First-principles data

PtAu2AgIn2 (R3m, #160) | PBEsol | average volume per atom: 20.7 Å³/atom
ordered Sn0.5Ge0.25Si0.25N (I-42m, #121) | PBEsol | average volume per atom: 13.4 Å³/atom
spinel NiCo2S4, biaxial ε_∥ = -1%, (001) plane | PET-MAD-S 1.6 (machine-learned potential) | average volume per atom: 14.2 Å³/atom
NbRu2Al6 (Fmmm) | MACE-MPA-0 (machine-learned potential) | average volume per atom: 14.6 Å³/atom
GeBr4 (I-42m, #121), at p = 6 GPa | HSE06+D3 | average volume per atom: 26.0 Å³/atom; vs measured: GeBr4 (P21/c) at ambient pressure: volume = 34.68 Å³/atom (93 K, diffraction)
Au2SnSb (P4/mmm, #123), -1.6% uniaxial deformation along [110] | PBEsol | average volume per atom: 22.3 Å³/atom
AgInSn (C2/m, #12), +1% uniaxial deformation along [001] | HSE06 (remark: doubtful: it relaxed to a cell whose proportions differ from the given one's by over 8%) | average volume per atom: 25.0 Å³/atom
RbLiMoO4 (P31c, #159), biaxial ε_∥ = +1%, (0001) plane | r2SCAN | average volume per atom: 18.2 Å³/atom
TaWIr3Co3 (Amm2), at 20 GPa | PET-OMat-S (machine-learned potential) | average volume per atom: 12.8 Å³/atom
AgZn2GaO4 (Aem2) | PBEsol (remark: doubtful: it relaxed to a cell whose proportions differ from the given one's by over 8%) | average volume per atom: 12.6 Å³/atom
NaSrSb (P63/mmc), -0.5% uniaxial strain along [1-100] | TPSSh | average volume per atom: 32.1 Å³/atom
CsCoCl3 (P63/mmc, #194) | r2SCAN | average volume per atom: 27.2 Å³/atom; vs measured: volume = 27.09 Å³/atom (diffraction)
Ca2Ag2ZnNi7 (Pm, #6) | r2SCAN | average volume per atom: 14.1 Å³/atom
Hf4CO (I41md, #109) | SevenNet-0 (machine-learned potential) | average volume per atom: 15.9 Å³/atom
Ti3Co2Au3 (P-62m, #189), at p = 2 GPa | r2SCAN | average volume per atom: 14.8 Å³/atom
RbGeO (I4/mmm) | r2SCAN+rVV10 | average volume per atom: 25.8 Å³/atom